Simulation summary

Q: What does vdW-DF-cx give for MoPt2-type VPt2?
A: The cell volume per atom is 14.3 Å³/atom.
Experiment gives it a volume of 14.39 Å³/atom (diffraction).

Q: What does HSE06 give for CuSnAsSe (space group R3m)?
A: The ΔE_f is -0.27 eV per atom.

Q: What does HSE06 give for TaNb2Cr2Mo (space group Cmmm) (ε_biax = +2.4% in the (010) plane, all other strains zero)?
A: The D(E) averaged from about 0.2 eV below to about 0.2 eV above E_F is 0.659 states/eV per atom, the total energy per atom referenced to zero strain is 27.88 meV per atom and the half-trace of the in-plane stress tensor (compression negative) is 11.27 GPa.

Task: estimate the vdW-DF-cx result for YScAg4 (space group C2/m).
Answer: D(E) averaged from about 0.2 eV below to about 0.2 eV above E_F 0.409 states/eV per atom

Task: estimate the GGA-PBEsol result for BaIn2Ga2 (space group I4/mmm) (+3.6% (110) biaxial strain).
Answer: lowest zone-center optical phonon frequency (negative if imaginary) 43.32 cm^-1

Task: estimate the r²SCAN result for KAuTe (space group P6_3/mmc).
Answer: cell volume per atom 31.4 Å³/atom
When it is measured, the volume is 30.36 Å³/atom (diffraction).

Q: What does LDA give for RbScTe2 (space group P-3m1) (remark: without LO-TO splitting)?
A: The ω_max(Γ) is 246 cm^-1.

Task: estimate the MACE-MPA-0 (machine-learned potential) result for Sr2IrRuFe2Si4 (space group C222).
Answer: cell volume per atom 17.8 Å³/atom

Q: What does GGA-PBEsol give for MnRhCoSi (space group F-43m)?
A: The ΔE_f is -0.48 eV per atom.

Task: estimate the PBEsol+D3(BJ) result for zinc-blende GaN (space group F-43m).
Answer: cell volume per atom 11.2 Å³/atom
Experiment gives GaN (P63mc) a volume of 11.52 Å³/atom (diffraction).

Q: What does r²SCAN give for Li2LaBiTe4 (space group P2/m) (same cell size and shape as Li2YBiTe4)?
A: The lowest zone-center optical phonon frequency (negative if imaginary) is 33.28 cm^-1, the orientationally averaged electronic relative permittivity ε_r,∞ is 10.52 and the n_avg (long-wavelength limit, mean over directions) is 3.243.

Q: What does HSE06 give for Cd3Zn3SeTe5 (space group P3m1) (+2% uniaxial strain along [0001])?
A: The calculated min. direct gap is 1.088 eV, the total energy per atom referenced to zero strain is 2.727 meV per atom and the σ_uniaxial (tensile > 0) is 1.414 GPa.

Q: What does r²SCAN give for Ga2SeS2 (space group Imm2)?
A: The cell volume per atom is 22.9 Å³/atom.

Q: What does SOGGA give for VPdS2 (space group R-3m)?
A: The cell volume per atom is 14.9 Å³/atom.

Task: estimate the revTPSS result for Mo3Al2Si4 (space group C2) (remark: doubtful: it includes the strain energy of another functional's geometry).
Answer: ΔE_f -0.55 eV per atom

Q: What does PET-OMAD-S (machine-learned potential) give for V3PdN (space group Pm-3m)?
A: The ΔE_f is -0.74 eV per atom.

Task: estimate the r²SCAN result for TiCu4Al3 (space group I4/mmm).
Answer: volumetric mass density 6.006 g/cc, mean nearest-neighbour distance 2.545 angstrom, unit-cell edge length a 4.034 angstrom, cell length c 13.01 angstrom and average of the 14 shortest interatomic distances from the Cu site 2.761 angstrom

Q: What does EAM (force field) give for Ti2TaAl5 (space group I4/mmm)?
A: The stiffness matrix element C11 is 102.5 GPa, the stiffness matrix element C12 is 108.9 GPa, the stiffness matrix element C13 is 82.06 GPa, the stiffness matrix element C33 is 89.43 GPa and the stiffness matrix element C44 is 31.86 GPa.

Task: estimate the r²SCAN result for TiGaSi (space group Cmcm) (+1.6% axial strain along [010] at fixed cross-section).
Answer: mean nearest-neighbour distance 2.547 angstrom, minimum first-shell coordination distance d_min of Si 2.467 angstrom and longest Si–X distance (X = first-shell neighbor) 3.215 angstrom

Q: What does HSE06 give for Ti6RhTe2 (space group P-62m) (remark: doubtful: it includes the strain energy of another functional's geometry)?
A: The ΔE_f is -0.59 eV per atom.

Task: estimate the r²SCAN result for Ti4Ir (space group I4/m).
Answer: cell volume per atom 16.0 Å³/atom

Q: What does PET-OMat-S (machine-learned potential) give for RuPdNi2 (space group P4/mmm)?
A: The incompressibility is 196 GPa.

Task: estimate the r²SCAN result for RbLiCl2 (space group P4/nmm) (+1.6% [001] uniaxial strain).
Answer: unit-cell edge length a 4.760 angstrom, cell length c 9.306 angstrom, volumetric mass density 2.572 g/cc, mean nearest-neighbour distance 2.636 angstrom, minimum first-shell coordination distance d_min of Rb 3.338 angstrom and longest Rb–X distance (X = first-shell neighbor) 3.943 angstrom

Q: What does GGA-PBEsol give for Ca2HgZnSe4 (space group R3m) (on the lattice of Ca2HgZnS4) (remark: doubtful)?
A: The orientationally averaged electronic relative permittivity ε_r,∞ is 6.639 and the n_avg (long-wavelength limit, mean over directions) is 2.577.